Ca2 O1 S1 (P4/mmm)
functional: DFT-r2SCAN
calculated band gap: 2.74 eV

CsCl-type cesium bromide (Pm-3m), P = 8 GPa
functional: DFT-PBEsol
calculated band gap: 4.10 eV
experiment: CsBr (Pm-3m) at ambient pressure: band gap = 7.3 eV